formula; space group; expt.; functional; average volume per atom [A^3/atom]
dilithium peroxide (LiO); P42/mnm; LiO (P63/mmc): volume 8.47 Å³/atom (diffraction); MACE-MPA-0+D3(BJ) (machine-learned potential); 9.8